Ca6Se3TeS2 (C2/m) | WC (remark: doubtful: it includes the strain energy of another functional's geometry) | formation energy per atom -2.02 eV per atom
C40 chromium disilicide (No. 180) | PBEsol (remark: without LO-TO splitting) | highest-frequency Γ mode without LO–TO splitting 483 1/cm [experiment: highest zone-centre phonon = 456 cm⁻¹ (single crystal, 295 K, circularly polarised Raman)]
BeHg2ZnTe4 (Pmm2) | HSE06 | formation energy per atom -0.38 eV per atom
AlInGaBAs4 (Pm) | PBEsol | cell volume per atom 21.5 Å³ per atom
α-B (R-3m), -1.5% uniaxial strain along [11-20] | PBEsol | calculated band gap E$_{g}$ 1.20 eV [experiment: unstrained B (phase not stated): band gap = 1.5 eV (approximate)]
Au$_{2}$ZrLaGe$_{2}$ (No. 164) | SevenNet-0 (machine-learned potential) | formation energy per atom -0.77 eV per atom
Ag$_{2}$MgSrSi$_{2}$ (No. 164) | r2SCAN | density 5.118 g/cm^3 | mean NN distance 2.730 Å | lattice parameter a 4.397 Å | unit-cell parameter c 7.439 Å | Ag-site bond length averaged over the 7 nearest neighbours 2.736 Å
AlWTi$_{2}$ (No. 123) | r2SCAN | mean density of states in a window of roughly ±0.2 eV centred on E$_{F}$ 0.551 states/eV per atom | Fermi velocity averaged over the Fermi surface 4.187 10⁵ m/s | unscreened plasma energy averaged over polarisation directions 4.124 eV | in-plane Drude plasma frequency 4.444 eV | c-axis Drude plasma frequency 3.396 eV | direction-averaged ρλ 13.17 10⁻¹⁶ Ω m²
La$_{3}$Sb$_{2}$S (No. 164) | PBEsol | formation energy per atom -1.56 eV per atom
HgNa$_{2}$SiS$_{3}$Te (No. 8) | MACE-MPA-0 (machine-learned potential) | formation energy per atom -0.66 eV per atom
tetragonal SrCaRu2SiGe (P4mm) | PBEsol | cell volume per atom 21.1 Å³ per atom
antiperovskite SnCa$_{3}$O (No. 221), +2.25% (110) biaxial strain, out-of-plane dimension fixed | PET-OMat-S+D3(BJ) (machine-learned potential) | E$_{strain}$ 9.946 meV per atom | average in-plane stress (σ$_{xx}$ + σ$_{yy}$)/2 (tensile > 0) 3.073 GPa
TiRh7 (Fm-3m) | SevenNet-l3i5 (machine-learned potential) | formation energy per atom -0.33 eV per atom
HgNaRb$_{2}$F$_{6}$ (No. 225) | PET-MAD-S 1.6 (machine-learned potential) | formation energy per atom -2.38 eV per atom
C$_{3}$Si$_{2}$ (No. 141) | HSE06 | mean density of states in a window of roughly ±0.2 eV centred on E$_{F}$ 0.110 states/eV per atom
rhombohedral Sb2Te3 (R-3m), +1.2% shear strain between [11-20] and [0001] | r2SCAN+D3(BJ) | mean NN distance 3.027 Å | shortest Sb nearest-neighbour distance 2.994 Å | distance from antimony to the furthest atom in its first coordination sphere 3.167 Å
Al$_{2}$GaInSb$_{4}$ (No. 8) | r2SCAN | cell volume per atom 30.7 Å³ per atom
TiZr$_{2}$O (No. 15) | PBEsol | mean density of states in a window of roughly ±0.4 eV centred on E$_{F}$ 0.708 states/eV per atom | G$_{H}$ 33.34 GPa | VRH Young's modulus 92.87 GPa | maximum zone-centre vibrational frequency of the computational cell 491.1 1/cm | energy of mixing ΔE$_{mix}$ (reference states: Zr$_{3}$O and Ti$_{3}$O, both in space group R$\bar{3}$c) 40.64 meV per atom | isotropic Poisson ratio (VRH) 0.393
L12 Ru$_{3}$Nb, -1.6% equibiaxial strain in (111) | PET-OMat-S (machine-learned potential) | E$_{strain}$ 12.81 meV per atom | average in-plane stress (σ$_{xx}$ + σ$_{yy}$)/2 (tensile > 0) -9.124 GPa
HfSSe (No. 156), -4.5% equibiaxial strain in (0001) | r2SCAN+D3(BJ) | lattice parameter a 3.516 Å | unit-cell parameter c 6.146 Å | density 7.309 g/cm^3 | mean NN distance 2.542 Å | shortest Se nearest-neighbour distance 2.627 Å | distance from selenium to the furthest atom in its first coordination sphere 2.627 Å
HfSn$_{2}$S$_{2}$Se$_{4}$ (No. 156) | rVV10 | cell volume per atom 25.6 Å³ per atom
Al$_{2}$B$_{3}$N$_{5}$ (No. 119), -2% equibiaxial strain in (100) | PBEsol | wavenumber of the lowest-lying optical phonon at the Brillouin zone centre (negative if imaginary) 199.9 1/cm
scheelite lutetium niobate | r2SCAN (remark: doubtful) | effective mass of electrons 2.30 m_e
BiCu$_{2}$LaO$_{2}$Se$_{2}$ (No. 99), +0.5% equibiaxial strain in (100) | HSE06 | unit-cell parameter c 8.961 Å | density 7.711 g/cm^3 | mean NN distance 2.415 Å | shortest O nearest-neighbour distance 2.300 Å | distance from oxygen to the furthest atom in its first coordination sphere 2.398 Å | ε$_{zz}$ (z normal to the (100) plane) -0.325 %
AlV$_{5}$ (No. 65), at 5 gigapascals | HISS | calculated band gap E$_{g}$ 0.00 eV
L12 PtFe$_{3}$, -1.5% equibiaxial strain in (111) | SCAN | magnetization M 2.32 μB/atom [experiment: unstrained PtFe3 (Cu3Au (L1_2) type, ordered, Pm-3m): saturation moment per atom = 2.2 μB (extrapolated to 0 K, magnetization)]
Hf$_{2}$SSe$_{3}$ (No. 2) | HSE06 | calculated band gap E$_{g}$ 1.18 eV [experiment: Hf2SSe3 (alloy, P-3m1): band gap = 1.35 eV (300 K, optical absorption edge)]
barium gallate (No. 4) | PBEsol | direction-averaged hole mass m$_{h}$ (harmonic mean) 1.500 m_e | G$_{H}$ 33.45 GPa | VRH Young's modulus 87.39 GPa | isotropic Poisson ratio (VRH) 0.306 | longitudinal sound velocity v$_{l}$ (polycrystalline) 4.803 km s⁻¹
CaCN2 (R-3m) | PBEsol | formation energy per atom -0.96 eV per atom [experiment: formation enthalpy = -84 kcal/mol (298 K)]
WIn$_{6}$O$_{12}$ (No. 148), +3% (0001) biaxial strain, out-of-plane dimension fixed | r2SCAN | E$_{strain}$ 24.23 meV per atom | average in-plane stress (σ$_{xx}$ + σ$_{yy}$)/2 (tensile > 0) 9.712 GPa
PbSi$_{5}$ (No. 12), +2.4% equibiaxial strain in (001) | r2SCAN | cell volume per atom 23.7 Å³ per atom
A15 trivanadium silicide | HISS | wavenumber of the lowest-lying optical phonon at the Brillouin zone centre (negative if imaginary) 78.34 1/cm